Simulation summary

Q: What does r²SCAN give for GaAlO3 (I4/mcm)?
A: The heat of formation is -2.21 eV per atom.

Task: estimate the PBEsol result for Mg3Ag2S4 (P-43m).
Answer: heat of formation -0.88 eV per atom

Task: estimate the optB88-vdW result for AsSbSTe2 (R3m).
Answer: heat of formation -0.15 eV per atom

Q: What does PBEsol give for ScInO3 (R3c)?
A: The heat of formation is -2.60 eV per atom.

Q: What does PBEsol give for Zr5Sn3 (P63/mcm)?
A: The heat of formation is -0.65 eV per atom.
Measurements on it find a formation enthalpy of -569.6 kJ/mol (direct synthesis calorimetry).

Task: estimate the LDA result for AuScAsCl (P3m1) (remark: doubtful: it relaxed to a cell whose proportions differ from the given one's by over 8%).
Answer: heat of formation -0.74 eV per atom

Task: estimate the MACE-MPA-0 (machine-learned potential) result for TiSi2O6 (C222).
Answer: heat of formation -3.03 eV per atom

Q: What does PBE give for CdCo2O3 (P3m1) (remark: not the ground state)?
A: The heat of formation is -0.73 eV per atom.

Q: What does PET-MAD-S 1.6+D3(BJ) (machine-learned potential) give for Sn2SSe3 (P-3m1) (P-3m1-type order, 12% pairs of dissimilar atoms)?
A: The heat of formation is -0.47 eV per atom.

Q: What does PBE give for PbGeSTe (Pmmn)?
A: The heat of formation is -0.27 eV per atom.

Q: What does PBEsol give for Ti3Ta2Cu5 (P3m1)?
A: The heat of formation is 0.16 eV per atom.

Q: What does PBE give for TiSnTe (P3m1)?
A: The heat of formation is -0.30 eV per atom.